First-principles data

Within MACE-MPA-0 (machine-learned potential), W3C (tritungsten carbide) (No. 62) ((010) plane strained biaxially by -1.6%) is found to have a volume of 13 Å³/atom.
Within MEAM (force field), D022 VNi3 is found to have a volume of 12 Å³/atom. As measured, VNi3 (I4/mmm) has a volume of 11.31 Å³/atom (diffraction).
Within PBEsol, B2 MgAu (Pm-3m) is found to have a volume of 17 Å³/atom. When MgAu (Pm-3m) is measured, the volume is 17.48 Å³/atom (diffraction).
Re3Co5 (No. 25) ((010) plane strained biaxially by +2.4%) was studied in PET-OMat-S (machine-learned potential), where its volume equals 13 Å³/atom.
Within PBEsol, W2AlN3 (No. 71) (P = 4 GPa) is found to have a volume of 9 Å³/atom.
Within PET-OMAD-S (machine-learned potential), ordered In0.75Ga0.25As (No. 215) is found to have a volume of 27 Å³/atom.
In2Ga3AlP6 (No. 8) (ε_[010] = -1.5%, uniaxial) was studied in GFN1-xTB (tight binding), where its volume equals 23 Å³/atom.
Within r2SCAN, W4Mo3N7 (P-6m2) (-2.4% biaxial strain in the (11-20) plane) is found to have a volume of 10 Å³/atom.
Within PBE, KBiZr2O6 (No. 123) is found to have a volume of 14 Å³/atom.
Within PBEsol, NaVO2 (No. 12) ((001) plane strained biaxially by -0.5%) is found to have a volume of 10 Å³/atom.
Within PBE, ordered Hf0.5Zr0.5O2 (No. 7) (P = 8 GPa) is found to have a volume of 11 Å³/atom.
Within PBE+U, NaCrAs2O7 (No. 4) is found to have a volume of 14 Å³/atom.
SiO2 (P6222) (+0.5% biaxial strain in the (0001) plane) was studied in PBE, where its volume equals 14 Å³/atom. When unstrained SiO2 (P6222) is measured, the volume is 13.23 Å³/atom (diffraction).
cubic lead hafnate (No. 221) was studied in PET-OMat-S (machine-learned potential), where its volume equals 14 Å³/atom. When PbHfO3 (Pbam) is measured, the volume is 14.12 Å³/atom (diffraction).
Within PET-OMAD-S+D3(BJ) (machine-learned potential), InGa2PAs2 (No. 44) ((001) plane strained biaxially by -3%) is found to have a volume of 22 Å³/atom.
Within rev-vdW-DF2, GeSnO2 (P4mm) is found to have a volume of 16 Å³/atom.
hexagonal close-packed magnesium metal was studied in LDA, where its volume equals 22 Å³/atom. Measurements on it find a volume of 23.79 Å³/atom (diffraction).
Within r²SCAN+rVV10, Ge2SbInTe5 (P3m1) (P3m1 order with 30% unlike pairs) is found to have a volume of 30 Å³/atom.
Ag2LaNdO4 (No. 119) was studied in PBEsol, where its volume equals 16 Å³/atom.
Within PBE+D3(BJ), Ta2MoReS8 (Cm) (+2.4% biaxial strain in the (100) plane) is found to have a volume of 18 Å³/atom.
marcasite-type cobalt diantimonide was studied in SevenNet-l3i5 (machine-learned potential) (remark: doubtful: it relaxed to a cell whose proportions differ from the given one's by over 8%), where its volume equals 21 Å³/atom.
YAg5 (No. 191) was studied in AM05, where its volume equals 20 Å³/atom.
Within PBEsol, Si2GeO6 (No. 21) ((001) plane strained biaxially by +1.5%) is found to have a volume of 15 Å³/atom.
GaSc3AlN5 (Cm) was studied in PET-OMAD-S (machine-learned potential), where its volume equals 10 Å³/atom.
Within r²SCAN+D3(BJ)-ATM, Nb4CN3 (No. 164) is found to have a volume of 11 Å³/atom.
Within PBE+D3(BJ), NbSn2Se6 (C2/m) is found to have a volume of 24 Å³/atom.
PbSnSTe (No. 59) (ε_[001] = -1.2%, uniaxial) was studied in PBE, where its volume equals 30 Å³/atom.
6H-ZnS (P63mc) (started as P63mc (form 2)) was studied in PBE+D3, where its volume equals 19 Å³/atom. Experimentally, ZnS (10-layer polytype, P63mc) has a volume of 19.76 Å³/atom (diffraction).
Within PBEsol, fcc titanium is found to have a volume of 17 Å³/atom. When Ti (P63/mmc) is measured, the volume is 17.66 Å³/atom (diffraction).
Ga4P2AsSb (Cm) was studied in PBE, where its volume equals 24 Å³/atom.
Within PBE, CsLiZnF4 (No. 123) (P = 2 GPa) is found to have a volume of 16 Å³/atom.
LaSc3N4 (No. 65) (atomic ordering with Cmmm symmetry) was studied in PET-OMAD-S (machine-learned potential), where its volume equals 13 Å³/atom.